Computed values

| Compound | Symmetry | Case | Theory | Remark | Result | measured |
|---|---|---|---|---|---|---|
| RbNiCl3 | P63/mmc | -0.75% biaxial strain in the (0001) plane | r2SCAN | - | largest spin moment on one atom 1.596 μB; energy relative to the unstrained cell 0.425 meV/atom; mean in-plane stress, positive in tension -0.378 GPa | unstrained RbNiCl3 (P63/mmc): ordered moment = 1.2 μB (for Ni, neutron diffraction) |
| Be | P63/mmc | - | rVV10 | - | density of states within about 0.2 eV of the Fermi level 0.068 states/eV per atom; energy relative to the bcc structure -97.29 meV/atom | - |
| Hf3Zn | Pmm2 | - | r2SCAN | doubtful: it includes the strain energy of another functional's geometry | formation energy 0.05 eV per atom | - |
| In3PAsSb | P3m1 | - | LDA | doubtful | shear modulus (Hill average) 24.05 GPa; Young's modulus (Hill average) 63.20 GPa; elastic constant C11 90.53 GPa; elastic constant C12 44.58 GPa; elastic constant C13 33.19 GPa; elastic constant C33 107.4 GPa | - |
| AgAs3 | Pm-3m | - | PET-MAD-S 1.6 (machine-learned potential) | - | formation energy 0.56 eV per atom | - |
| Sc3AlN4 | Pm | +3% uniaxial strain along [100] | CHGNet 0.3.0 (machine-learned potential) | doubtful | energy relative to the unstrained cell 5.885 meV/atom; uniaxial stress, positive in tension 3.888 GPa | - |
| SrNi2As2 | P4/nmm | - | PBE | - | density 6.665 g/cm³; mean distance to the nearest neighbour 2.599 Å; lattice constant a 4.265 Å; lattice constant c 9.722 Å; mean distance from the Ni site to its first shell of neighbours 2.447 Å | - |
| SiGe | P-3m1 | -3% uniaxial strain along [0001] | GFN1-xTB (tight binding) | - | lowest optical phonon at the zone centre (negative if imaginary) 47.37 cm⁻¹ | - |
| Li2ClI | R-3m | - | LDA | - | lowest optical phonon at the zone centre (negative if imaginary) 79.28 cm⁻¹; mean electronic relative permittivity 3.931 | - |
| BaZrO3 | I4/mcm | -1.5% uniaxial strain along [001] | rigid-ion Morse (force field) | doubtful | volume 14.6 Å³ per atom | unstrained BaZrO3 (Pm-3m): volume = 14.73 Å³/atom (diffraction) |
| In2TeS | Fmmm | - | MACE-MPA-0 (machine-learned potential) | without LO-TO splitting | highest zone-center phonon 305 cm⁻¹ | - |
| Ge3Si3N8 | R3 | +1% uniaxial strain along [0001] | PBE | - | lattice constant a 9.422 Å; lattice constant c 5.853 Å; density 4.585 g/cm³; mean distance to the nearest neighbour 1.776 Å; shortest distance from Si to its first shell of neighbours 1.746 Å; longest distance from Si to its first shell of neighbours 1.799 Å | - |
| Li8GeO6 | P63cm | - | PBEsol | - | volume 9.3 Å³ per atom | volume = 9.37 Å³/atom (diffraction) |
| NiFe2 | P-3m1 | on the lattice of NiAl2 | PBEsol | - | magnetic moment 2.13 μB per atom | - |
| ScGaN2 | C2/m | - | PBE | - | theoretical smallest direct gap 1.450 eV | - |
| HfSnS4 | - | ultrathin sheet | r2SCAN | - | ionization energy 6.87 eV | - |
| tetragonal BaTiO3 | P4mm | - | r2SCAN | - | volume 12.9 Å³ per atom | volume = 12.86 Å³/atom (diffraction) |
| TiRuO4 | Cmmm | +1.5% biaxial strain in the (100) plane | PBE | - | lattice constant a 6.514 Å; lattice constant b 6.762 Å; lattice constant c 3.013 Å; density 5.329 g/cm³; mean distance to the nearest neighbour 1.985 Å; shortest distance from O to its first shell of neighbours 1.962 Å | - |
| ScAlN2 | P-4m2 | - | PET-OMat-S (machine-learned potential) | - | volume 12.6 Å³ per atom | - |
| Ta3NbC4 | C2/m | +1% uniaxial strain along [001] | PBEsol | - | density of states within about 0.2 eV of the Fermi level 0.332 states/eV per atom | - |
| FeCo6Pt7 | P4/mmm | at 5 GPa | PBE | - | lattice constant a 2.682 Å; lattice constant c 25.91 Å; density 15.81 g/cm³; mean distance to the nearest neighbour 2.648 Å; shortest distance from Pt to its first shell of neighbours 2.644 Å; longest distance from Pt to its first shell of neighbours 2.682 Å | - |
| PdRuFe4 | Cmme | +1.2% biaxial strain in the (001) plane | PBE | - | lattice constant a 2.946 Å; lattice constant b 4.345 Å; lattice constant c 24.70 Å; density 9.050 g/cm³; mean distance to the nearest neighbour 2.476 Å; shortest distance from Pd to its first shell of neighbours 2.619 Å | - |
| TaVSe5 | I4mm | - | TPSS | - | density of states within about 0.2 eV of the Fermi level 0.513 states/eV per atom; spin polarisation near the Fermi level 47.38 %; largest spin moment on one atom 1.062 μB | - |
| rock-salt InAs | Fm-3m | - | LDA | - | density of states within about 0.2 eV of the Fermi level 0.614 states/eV per atom; mean Fermi velocity 8.276 10⁵ m/s | - |
| Cd8S7Se | P3m1 | - | PBE+D3 | - | theoretical smallest direct gap 0.875 eV | - |
| CrTaTe4 | P2/m | spins ferromagnetic | LDA | doubtful: it includes the strain energy of another functional's geometry | formation energy -0.07 eV per atom | - |
| Nb3Au | Pm-3n | - | PET-OMAD-S (machine-learned potential) | - | volume 17.3 Å³ per atom | volume = 17.66 Å³/atom (diffraction) |
| SnCdSeTe | Pmn21 | - | rev-vdW-DF2 | - | theoretical band gap 0.18 eV | - |
| C | - | ultrathin sheet, +2.4% biaxial strain in its plane | PBE | - | mean distance to the nearest neighbour 1.458 Å; height between the outermost atoms 0.000 Å; shortest distance from C to its first shell of neighbours 1.458 Å; longest distance from C to its first shell of neighbours 1.458 Å | - |
| K3CrF7 | P4/mbm | spins ferromagnetic | r2SCAN | - | magnetic moment 0.18 μB per atom | - |
| Cr2Tl | I4/mmm | +1% uniaxial strain along [001] | r2SCAN | - | density of states within about 0.2 eV of the Fermi level 0.781 states/eV per atom; mean Fermi velocity 3.529 10⁵ m/s | - |
| LaY3Mn4O12 | P-42m | - | r2SCAN | - | largest spin moment on one atom 3.770 μB | - |